Simulation summary

Formula, Symmetry, System, Functional, Remark, Result, experiment
La2BiS, R-3m, "Sr substituting for La, 1 in 14", r²SCAN+D3(BJ)-ATM+SOC, -, density of states N(E) averaged over approximately EF ± 0.4 eV 0.439 states/eV per atom, -
CaY5Se6, C2/m, -, r²SCAN, -, cell length a 7.072 Å; unit cell dimension b 12.28 Å; c lattice constant 7.070 Å; mass per unit volume 5.501 g/cm³; mean distance to the closest neighbouring atom 2.883 Å; interaxial angle β in the conventional cell 109.6 deg, -
AlBP2, Pmn21, "neutral Al vacancy, 32-atom cell, from the pure elements", GGA-PBEsol, -, E_form 2.4 eV, -
IrCs4SO3, Cm, -, DFT-LDA, doubtful: the smearing may have much effect on the result, maximum spin magnetic moment on a single atom 0.574 μB, -
(010)-oriented strontium dioxide surface, Immm, 10.9 Å film, GGA-PBEsol, -, VBM depth below vacuum 3.7 eV, -
vacancy-ordered double perovskite rubidium hexachlorotitanate(IV), Fm-3m, -, GGA-PBEsol, -, incompressibility 14 GPa, -
Sn2Si5C2Ge5, P1, "neutral carbon vacancy (next to 3 Si and 1 Sn), 28-atom cell, from the pure elements", PET-OMAD-S (machine-learned potential), -, E_form -1.2 eV, -
CsH4AlO2F4, C2/c, "neutral native hydrogen interstitial, 24-atom cell", optPBE-vdW, -, net spin magnetization integrated over the cell 1 μB, -
(010)-oriented diindium trisulfide surface, P21/m, 13.6 Å film, HSE, -, VBM depth below vacuum 6.5 eV, -
CoPt6Ni5, Cmmm, -, r²SCAN, -, volume per atom 13 Å³/atom, -
Ga3Pt4ScLa2, P-4m2, "neutral platinum vacancy (site 2 of 3), 30-atom cell, from the pure elements", r²SCAN, -, E_form 1.9 eV, -
TaTi2SnS8, P2/m, -, r²SCAN+D3(BJ), -, mass per unit volume 4.458 g/cm³; mean distance to the closest neighbouring atom 2.453 Å; cell length a 6.054 Å; unit cell dimension b 3.459 Å; c lattice constant 11.60 Å; interaxial angle β in the conventional cell 90.17 deg, -
In2Sb2Se3Te3, C2/m, "nanosheet, 1 layer", HSE06+D3(BJ), -, computed E_gap 0.0 eV, -
ZnMg5N4, Pmmn, "arsenic-for-nitrogen substitution (6-fold site), 1 in 16", r²SCAN, -, cell length a 6.853 Å; unit cell dimension b 7.133 Å; c lattice constant 5.194 Å; average bond length at the dopant site (6 nearest neighbors) 2.491 Å; relative change in volume per atom 4.557 %, -
cubic BaF2, Fm-3m, "(110) surface, 4.3 Å film", HISS+SOC, -, computed E_gap 8.4 eV, "bulk BaF2 (Fm-3m): band gap = 10.6 eV (probably a direct gap, at 298 K, by two-photon absorption)"
Ca6Mg2N, Fm-3m, "neutral Ca vacancy, 36-atom cell, from the pure elements", rev-vdW-DF2, doubtful: it includes the strain energy of another functional's geometry, E_form 1.4 eV, -
SnI2O6F2, P21, -, HSE06+D3, -, cell length a 5.443 Å; unit cell dimension b 10.10 Å; c lattice constant 6.165 Å; mass per unit volume 5.129 g/cm³; mean distance to the closest neighbouring atom 1.857 Å; interaxial angle β in the conventional cell 104.6 deg, "a = 5.436, b = 9.91, c = 6.281 Å (293 K, X-ray diffraction, on the paper's own axes)"
NiCoV2Si2, R-3m, "neutral silicon antisite on the nickel site, 24-atom cell", r²SCAN, -, average nearest-neighbor outward relaxation at the defect site 0.029 Å; maximum atomic displacement in the host lattice 0.154 Å, -
PdMoWV, I4mm, -, GGA-PBEsol, -, "Voigt–Reuss–Hill shear modulus 93.42 GPa; VRH-averaged elastic modulus E 249.2 GPa; energy of mixing ΔE_mix (reference states: V2MoPd and W2MoPd, both in space group P4/nmm) 7.479 meV atom⁻¹; ν_VRH 0.334; polycrystalline P-wave velocity 5.505 km s⁻¹; speed of sound (shear waves, polycrystal) 2.749 km s⁻¹", -
CaLa2CBi, P4/mmm, -, r²SCAN, -, density of states N(E) averaged over approximately EF ± 0.4 eV 0.483 states/eV per atom, -
(001)-oriented ZrY2Sb3 surface, I4/mmm, 9.0 Å film, r²SCAN, -, specific surface energy 0.6 J/m2, -
Li2MgSiSe2S2, C2, -, GGA-PBEsol, -, incompressibility 42 GPa, -
In2Zr8C3N3, P-3m1, "neutral zirconium vacancy (next to 6 N), 48-atom cell", r²SCAN, -, density of states N(E) averaged over approximately EF ± 0.4 eV 0.298 states/eV per atom, -
(11-20)-oriented Au2InSb surface, P-6m2, 4.3 Å film, DFT-LDA, doubtful, density of states N(E) averaged over approximately EF ± 0.2 eV 0.570 states/eV per atom, -